Calculated properties

| Formula | Symmetry | observed | Theory | Remark | Bulk modulus B0 [GPa] |
|---|---|---|---|---|---|
| SrAl2O4 | Pnma | - | SevenNet-0 (machine-learned potential) | - | 159 |
| Ba2GeSe4 | Ama2 | - | GGA-PBEsol | - | 28 |
| Cd2Zn2SeTe3 | Pmm2 | - | PET-OMat-S (machine-learned potential) | - | 40 |
| FrCdICl2 | P4/mmm | - | LDA+SOC | - | 36 |
| MgPb5 | P-62m | - | SevenNet-0 (machine-learned potential) | - | 38 |
| NaSr2AcSe4 | P2/m | - | MACE-MPA-0 (machine-learned potential) | - | 40 |
| Ag3ZnAl6 | P-3m1 | - | SevenNet-l3i5 (machine-learned potential) | doubtful: the cell is unstable against strain in DFT | 81 |
| NbRuBi | F-43m | - | GGA-PBEsol | - | 167 |
| ZrCr2Mn | F-43m | - | GGA-PBEsol | - | 208 |
| Ta2W4Nb | R-3m | - | HSE | - | 269 |
| ordered W0.5Mo0.5Ru3 | P-6m2 | - | GGA-PBEsol | - | 334 |
| Cu2HgSiSe4 | I-42m | - | PET-OMAD-S (machine-learned potential) | - | 67 |
| zirconium disulfide | C2/m | ZrS2 (P-3m1): bulk modulus 32.7 GPa (powder, synchrotron XRD without pressure medium) | GGA-PBEsol | - | 48 |
| CaLa2PtO | P4/mmm | - | SevenNet-l3i5 (machine-learned potential) | - | 63 |
| Ti2TaIn | P4/mmm | - | r²SCAN | - | 126 |
| ordered Ag2Sn0.75Ge0.25 | P1 | - | SevenNet-l3i5 (machine-learned potential) | - | 71 |
| ZrTa2NbSi2 | Cm | - | MACE-MPA-0 (machine-learned potential) | - | 202 |
| BaPtCuZn | R3m | - | SevenNet-l3i5 (machine-learned potential) | - | 56 |
| Al2Si2S3O3 | P1 | - | GGA-PBEsol | - | 100 |
| gallium niobate | I-4 | - | PET-MAD-S 1.6 (machine-learned potential) | - | 10 |
| Hg4SSe2Te | Pmm2 | - | GGA-PBEsol | - | 51 |
| β-molybdenum disilicide | P6222 | MoSi2 (tetragonal, I4/mmm): bulk modulus 191.8 GPa (sample density 5.991 g/cm3, about 96% dense) | GGA-PBEsol | - | 221 |
| Na3TaS4 | I-42m | - | GGA-PBEsol | - | 24 |
| Ag2Sc2S3Se | C2 | - | GGA-PBEsol | - | 61 |
| CdIn2SnAs4 | I-42m | - | PET-MAD-S 1.6 (machine-learned potential) | - | 54 |
| NiZnGe | Imma | - | PET-OMat-S (machine-learned potential) | - | 100 |
| CaScSb | I4/mmm | - | PET-OMAD-S (machine-learned potential) | - | 49 |
| LuSnSbO6 | P312 | - | vdW-DF2 | - | 134 |
| CdZn5STe3Se2 | Cm | - | PET-OMAD-S (machine-learned potential) | - | 53 |
| Ba2In2O5 | P4/mmm | - | SevenNet-l3i5 (machine-learned potential) | - | 93 |
| Ba3La2Y2O9 | R3 | - | GGA-PBEsol | - | 101 |
| VFe4Pd | F-43m | - | MACE-MPA-0 (machine-learned potential) | - | 174 |